Calculated properties

formula	symmetry	system	functional	remark	result	measured
Hf2ZrS2Se4	-	free-standing 2D crystal	PBEsol	-	electron affinity 5.22 eV	-
niobium(IV) oxide	I41/a, no. 88	-2.4% uniaxial strain along [001]	r2SCAN	-	average transverse strain 0.843 %	-
TiTa5C6	P-3m1, no. 164	-	PBE	doubtful: it includes the strain energy of another functional's geometry	formation energy from the elements -0.75 eV/atom	-
CrMo3N2	C2/m, no. 12	-	PBEsol	-	mean density of states in a window of roughly ±0.4 eV centred on E_F 0.658 states/eV per atom	-
Sr2NbTiO6	P4/mmm, no. 123	-	rev-vdW-DF2	doubtful: the k-mesh, or the interpolation on it, may be too coarse	mean density of states in a window of roughly ±0.2 eV centred on E_F 0.189 states/eV per atom	-
Hg3ZnSe2TeS	Pm, no. 6	+2% biaxial strain in the (001) plane	PBEsol	-	V/N 28.3 Å3/atom	-
SrAl2Si2	P-3m1, no. 164	+1.5% biaxial strain in the (0001) plane	PET-MAD-S 1.6 (machine-learned potential)	-	V/N 23.2 Å3/atom	-
Ga2AlN3	Imm2, no. 44	-	PBEsol	-	length of lattice vector a 3.153 Å; lattice parameter b 9.456 Å; unit-cell edge length c 4.452 Å; theoretical density 5.215 g/cc; mean distance to the closest neighbouring atom 1.909 Å	-
rubidium auride	Pm-3m, no. 221	+0.75% biaxial strain in the (001) plane	PET-OMat-S (machine-learned potential)	-	V/N 37.3 Å3/atom	unstrained RbAu (Pm-3m): volume = 34.41 Å³/atom (293 K, diffraction)
CdMnS2	R3m, no. 160	-	PBE	not the ground state	minimum optical phonon frequency ω_min at the Γ point (imaginary modes negative) 51.23 cm^-1	-
AlB3N4	Pmm2, no. 25	-	GLLB-SC	-	theoretical min. direct gap 4.622 eV	-
InGaAlSb3	Imm2, no. 44	-	mBJ	-	theoretical VBM–CBM gap 0.93 eV	-